Simulation summary

Sc3Y2N5 (space group #166) was studied in LDA, where its cell volume per atom equals 12.1 Å³ per atom.
Ni2Pt2CoSi4 (space group #156) (-0.5% uniaxial strain parallel to [0001]) was studied in LDA, where its cell volume per atom equals 13.4 Å³ per atom.
Within PBEsol, Ti2ZrBa3O9 (space group #99) (at 5 GPa) is found to have a cell volume per atom of 12.9 Å³ per atom.
Within PBEsol, Al4PSbAs2 (space group I-4) (+0.8% biaxial strain in the (001) plane) is found to have a cell volume per atom of 23.9 Å³ per atom.
Within MACE-MPA-0 (machine-learned potential), C14 Fe2Ta is found to have a cell volume per atom of 13.2 Å³ per atom.
ordered Ge0.75Si0.25 (space group #115) ((100) biaxial strain, ε = -1%) was studied in Tersoff (force field), where its cell volume per atom equals 21.6 Å³ per atom.
AlNiCsF6 (space group #74) was studied in PBE+U, where its cell volume per atom equals 14.8 Å³ per atom.
Within EAM (force field), Al4CuW (space group #67) (remark: doubtful: it relaxed to a cell whose proportions differ from the given one's by over 8%) is found to have a cell volume per atom of 17.9 Å³ per atom.
Within PBEsol, TaK3O8 (space group #121) is found to have a cell volume per atom of 15.0 Å³ per atom.
Li5SbO (space group F-43m) was studied in PBE, where its cell volume per atom equals 17.0 Å³ per atom.
hexagonal gadolinium(III) oxide was studied in PET-OMat-S (machine-learned potential), where its cell volume per atom equals 14.5 Å³ per atom. In experiments on Gd2O3 (Ia-3), the volume is 15.70 Å³/atom (diffraction).
InN (space group F-43m) (+3% biaxial strain in the (111) plane) was studied in PBE, where its cell volume per atom equals 16.7 Å³ per atom. In experiments on unstrained InN (P63mc), the volume is 15.39 Å³/atom (diffraction).